DFT results

The (001) surface of ScAu2 intermetallic (I4/mmm) (17.6 Å film) was studied in PBE, where its ⟨d_NN⟩ equals 2.906 Å, its distance between the top and bottom atomic planes of the slab equals 16.19 Å and its shortest interatomic contact equals 2.896 Å.
Within HSE06@PBE, a sheet of CdCl2 (R-3m) (1 layer) is found to have a calculated E_g of 5.31 eV. In experiments on bulk CdCl2 (R-3m), the band gap is 6.4 eV (single crystal, near-normal-incidence reflectance).
The (001) surface of GaAlS3 (gallium aluminum sulfide) (C2/m) (20.6 Å film) was studied in LDA, where its VBM depth below vacuum equals 6.52 eV.
Within PBEsol, the (100) surface of In2AlP3 (indium aluminum phosphide) (I-4m2) (8.1 Å film) is found to have an E_surf of 0.78 J/m^2.
Within PET-OMAD-S (machine-learned potential), ordered Ga0.25Al0.75P0.25Sb0.75 (Pm) is found to have a volume of 26.5 Å³ per atom.
A neutral vacant Rb site in RbZn4As3 (rubidium zinc arsenide) (P4/mmm) (32-atom cell, from the pure elements) was studied in PBEsol, where its defect formation enthalpy ΔH_f equals 2.00 eV.
Within PBE, Cd8SbSe11Te4Zn8 (Fmm2) (remark: doubtful) is found to have a maximum local spin moment of 0.021 μB.
The (010) surface of YScInN3 (yttrium scandium indium nitride) (Imm2) (9.4 Å film) was studied in r2SCAN, where its EA equals 2.29 eV.